Simulation summary

SnZnTe2 (space group P6_3mc, hexagonal), 2D slab, 1L; r2SCAN+D3(BJ); formation energy per atom -0.21 eV/atom
Cs2AgCuBr3Cl3 (space group Fmm2, orthorhombic); DFT (LDA) (remark: doubtful: it includes the strain energy of another functional's geometry); formation energy per atom -1.26 eV/atom
RhZn2Ga (space group P21/m); DFT-PBEsol; formation energy per atom -0.36 eV/atom
HfMn (space group Fd-3m); DFT-PBEsol; formation energy per atom -0.21 eV/atom
Na2TlAs (space group P2_1/m, monoclinic); DFT-PBEsol; formation energy per atom -0.28 eV/atom
Fr2HCl (space group R-3m, rhombohedral); DFT-r2SCAN; formation energy per atom -1.17 eV/atom
Sc2ZrO (space group P63/mmc); DFT (LDA) (remark: doubtful: it includes the strain energy of another functional's geometry); formation energy per atom -1.69 eV/atom
W5Cr (space group C2/m, monoclinic); DFT (LDA) (remark: doubtful: it includes the strain energy of another functional's geometry); formation energy per atom 0.07 eV/atom
D1a TiCu4; DFT-PBEsol; formation energy per atom -0.09 eV/atom; vs experiment: TiCu4 (Pnma): formation enthalpy -27.65 kJ/mol (calorimetry)
V12Ir3Rh (space group Fm-3, cubic); MACE-MPA-0 (machine-learned potential); formation energy per atom -0.44 eV/atom
Cu4Si2TeSe5 (space group P1, triclinic); DFT-PBEsol; formation energy per atom -0.23 eV/atom
Sr4Pb4Si3Ge (space group Pm, monoclinic); DFT-r2SCAN; formation energy per atom -0.30 eV/atom
Hf2TaSSe5 (space group Cm, monoclinic); DFT-r2SCAN (remark: doubtful: it includes the strain energy of another functional's geometry); formation energy per atom -1.36 eV/atom
HfZrSi2Se8 (space group I-4); DFT-r2SCAN; formation energy per atom -0.79 eV/atom
HfS2Cl2 (space group C2/m, monoclinic); vdW-DF3-opt2 (remark: doubtful: it includes the strain energy of another functional's geometry); formation energy per atom -1.58 eV/atom
Bi2In2Sb2Te9 (space group Cm, monoclinic), 2D slab, 1L; PET-OMat-S (machine-learned potential) (remark: doubtful: it includes the strain energy of another functional's geometry); formation energy per atom -0.20 eV/atom
In4Al2P3As3 (space group R3); DFT-PBEsol; formation energy per atom -0.27 eV/atom
Pb8Se3S3Te2 (space group F222, orthorhombic); DFT-HSE06; formation energy per atom -0.51 eV/atom
Mg2NF (space group Fd-3m); DFT-r2SCAN; formation energy per atom -1.96 eV/atom
BaSrW2O8 (space group I-4); DFT-PBEsol; formation energy per atom -2.70 eV/atom
KLiCu2Cl4 (space group I222, orthorhombic); mBEEF (remark: doubtful: it includes the strain energy of another functional's geometry); formation energy per atom -1.38 eV/atom
TaPO5 (space group P4/nmm, tetragonal); optB88-vdW; formation energy per atom -2.80 eV/atom
In3Al3P2As4 (space group C222, orthorhombic); PET-OMAD-S (machine-learned potential); formation energy per atom -0.33 eV/atom
Sr2RuGa (space group R3m, rhombohedral); AM05 (remark: doubtful: it includes the strain energy of another functional's geometry); formation energy per atom -0.12 eV/atom